{"formula": "indium gallium aluminum nitride In2GaAlN4", "sg": "Cm", "case": "(010)-oriented surface, 6.7 Å film", "xc": "HSE06@PBE", "ionization energy [eV]": 6.22}
{"formula": "indium gallium arsenide In2GaAs3", "sg": "I-4m2", "case": "(100)-oriented surface, 8.4 Å film", "xc": "LDA", "ionization energy [eV]": 5.05}
{"formula": "gallium antimonide GaSb", "case": "(110)-oriented surface, 13.2 Å film", "xc": "PBE+D3(BJ)", "ionization energy [eV]": 4.48, "lab value": "ionisation energy 4.91 eV ((110) face)"}
{"formula": "(110) rocksalt BaS surface", "sg": "Fm-3m", "case": "6.7 Å film", "xc": "HSE06", "ionization energy [eV]": 4.00, "lab value": "BaS (cubic, Fm-3m): ionisation energy 4.9 eV (298 K, photoelectric threshold)"}
{"formula": "(10-10) ordered Sc0.5In0.5N surface", "sg": "R-3m", "case": "3.8 Å film", "xc": "PBEsol", "ionization energy [eV]": 4.43}
{"formula": "ordered Sn0.5Ge0.5Se2", "sg": "P2/m", "case": "atomically thin sheet, 1 layer", "xc": "PBE+D3(BJ)", "ionization energy [eV]": 5.72}
{"formula": "indium scandium nitride InSc2N3", "sg": "P3m1", "case": "(11-20)-oriented surface, 6.9 Å film", "xc": "HSE06", "ionization energy [eV]": 4.68}
{"formula": "(100) Rb4PCl surface", "sg": "Pmn21", "case": "10.7 Å film", "xc": "PBE", "ionization energy [eV]": 1.01}
{"formula": "(10-10) SnSi5C6 surface", "sg": "P31m", "case": "14.3 Å film", "xc": "HSE06", "ionization energy [eV]": 6.39}
{"formula": "SnSb2Te4", "sg": "R-3m", "case": "sheet, 2 layers", "xc": "r2SCAN+rVV10", "ionization energy [eV]": 4.72}
{"formula": "tin zinc oxide Sn3ZnO4", "sg": "Pmm2", "case": "atomically thin sheet, 2 layers", "xc": "HSE06@PBE", "remark": "doubtful", "ionization energy [eV]": 5.13}
{"formula": "(001) rutile-type SiO2 surface", "case": "4.0 Å film", "xc": "PW91", "ionization energy [eV]": 6.98, "lab value": "SiO2 (amorphous): ionisation energy 9.4 eV"}
{"formula": "cadmium sulfide CdS", "case": "(11-20) slab, about 8 Å thick, with Se for the outermost S", "xc": "PBE", "ionization energy [eV]": 5.88}
{"formula": "WSeS", "sg": "C2/m", "case": "atomically thin sheet, 2 layers", "xc": "optB86b-vdW", "ionization energy [eV]": 5.21}
{"formula": "ordered AlSe0.5S0.5", "sg": "R3m", "case": "atomically thin sheet, 3 layers", "xc": "HSE06@PBE", "remark": "doubtful", "ionization energy [eV]": 6.05}
{"formula": "GeSiO4", "sg": "C2221", "case": "(110) surface, 15.0 Å film", "xc": "PBEsol", "ionization energy [eV]": 8.31}